DFT results

compound, space group, case, functional, remark, result, expt.
lithium fluoride LiF, Fm-3m, -, PBEsol, -, atomic volume 8 Å³/atom, volume 8.17 Å³/atom (diffraction)
ScSi2TaO8, I-4m2, +0.75% biaxial strain in the (110) plane, PBEsol, -, lowest Γ-point phonon frequency excluding acoustic modes (imaginary reported as negative) 137.7 cm^-1; mean high-frequency relative permittivity 4.410; static refractive index n(0) averaged over directions 2.100, -
In2AsSb, Pmn21, -, HSE06, "doubtful: the step to a band edge, which was taken from another method's bands, may not hold here", calculated band-gap energy 0.0 eV, "InAs0.50Sb0.50 (alloy, zinc blende, F-43m): band gap 0.11 eV (film, 5 K, magneto-infrared transmission)"
titanium iridium oxide TiIrO4, Cmmm, "uniaxial [001] strain of +2%, laterally clamped", LDA, -, average DOS within approximately ±0.2 eV of the Fermi level 0.376 states/eV per atom, -
SnSi3O8, R3m, -, PBEsol, -, atomic volume 20 Å³/atom, -
Ge2Si, Fm-3m, -, PBE, -, average DOS within approximately ±0.2 eV of the Fermi level 0.525 states/eV per atom; avg. Fermi velocity vF 11.11 10⁵ m/s; c11 58.95 GPa; c12 56.76 GPa; c44 -3.80 GPa, -
tetragonal BaO2, I4/mmm, -1% biaxial strain in the (110) plane, MACE-MPA-0 (machine-learned potential), -, strain energy 1.900 meV/atom; mean in-plane normal stress in the tension-positive convention -1.797 GPa, -
2H-WSe2, -, under 1.5 GPa, HSE06, -, calculated band-gap energy 1.2 eV, WSe2 (P63/mmc) at ambient pressure: band gap 1.2 eV (indirect)
indium gold oxide InAu3O2, Pmma, -, PBEsol+D3(BJ), -, average DOS within approximately ±0.4 eV of the Fermi level 0.217 states/eV per atom, -
osmium iron boride OsFe3B8, Amm2, in the unit cell of OsRu3B8, r²SCAN, -, calculated band-gap energy 0.0 eV, -
K2Hg3Ge2S8, C2, +1.5% [100] uniaxial strain, CHGNet 0.3.0 (machine-learned potential), -, atomic volume 28 Å³/atom, "unstrained K2Hg3Ge2S8 (C2): volume 25.76 Å³/atom (293 K, diffraction)"
Mn3TeO6, R3, -, PBE, doubtful: it includes the strain energy of another functional's geometry, heat of formation -1.2 eV per atom, -
half-Heusler LiMgBi, -, -, HSE06@PBE, -, calculated Eg (direct) 1.331 eV, band gap 0.4 eV (antifluorite type)
Al2NP, P3m1, -, RPBE+D3, -, atomic volume 15 Å³/atom, -
silver zinc silicide Ag6ZnSi, Pmm2, -, PET-OMat-S (machine-learned potential), -, Hill-averaged shear modulus GH 21.73 GPa; modulus of elasticity (Hill average) 60.15 GPa, -
w-InN, -, -, PBE, -, bulk modulus K 120 GPa, "bulk modulus 144 GPa (wurtzite, X-ray diffraction)"
lithium lanthanum magnesium phosphide LiLaMgP2, Pmmm, -, PBE, -, calculated band-gap energy 0.0 eV, -
MnZnO2, Cm, -, MACE-MPA-0 (machine-learned potential), doubtful, Hill-averaged shear modulus GH 31.44 GPa; modulus of elasticity (Hill average) 86.80 GPa; polycrystalline Poisson's ratio ν (Hill average) 0.381; longitudinal sound speed in the polycrystalline material 5.838 km/s; polycrystalline transverse sound velocity 2.564 km/s; Debye temperature from elastic constants 364.5 K, -
NbWS4, P-6m2, -, LDA, -, calculated band-gap energy 0.0 eV, -
potassium sodium lithium sulfide K3NaLi4S4, P-43m, -, PET-OMAD-S+D3(BJ) (machine-learned potential), -, heat of formation -1.1 eV per atom, -
Zn2SbBr, R-3m, -, PBE, -, lowest Γ-point phonon frequency excluding acoustic modes (imaginary reported as negative) 26.52 cm^-1, -
delta1-MoN, -, -, BLYP, -, heat of formation -0.5 eV per atom, MoN (phase not stated): formation enthalpy -17 kcal/mol
molybdenum niobium silicide MoNbSi2, R-3m, -, PET-OMat-S (machine-learned potential), -, lowest Γ-point phonon frequency excluding acoustic modes (imaginary reported as negative) 59.58 cm^-1, -
tantalum niobium carbide TaNbC2, P-6m2, -, LDA, -, average DOS within approximately ±0.2 eV of the Fermi level 0.445 states/eV per atom, -
strontium hafnium tin oxide Sr2HfSnO6, Fm-3m, -, r2SCAN+SOC, -, atomic volume 14 Å³/atom, -
tungsten vanadium silicide W3VSi8, P2/m, -, r²SCAN, -, mean distance between the vanadium site and the 10 closest atoms 2.579 Å, -
In4GaBAs6, Cm, -, r²SCAN, -, heat of formation -0.2 eV per atom, -
zinc-blende ZnSe, F-43m, +2.4% biaxial strain in the (001) plane, GW (G₀W₀@PBEsol), -, calculated band-gap energy 2.1 eV, unstrained ZnSe (F-43m): band gap 2.58 eV (298 K)
gadolinium gold germanide GdAuGe3, Cmmm, -, PBE+U, -, heat of formation -0.3 eV per atom, -
GeSi3, R-3m, -, LDA, -, lowest Γ-point phonon frequency excluding acoustic modes (imaginary reported as negative) 33.48 cm^-1, -
SiAl2, P-3m1, -, PET-OMAD-S (machine-learned potential), -, heat of formation 0.1 eV per atom, -
scandium indium nitride Sc4InN5, Immm, -, SevenNet-0 (machine-learned potential), -, bulk modulus K 189 GPa, -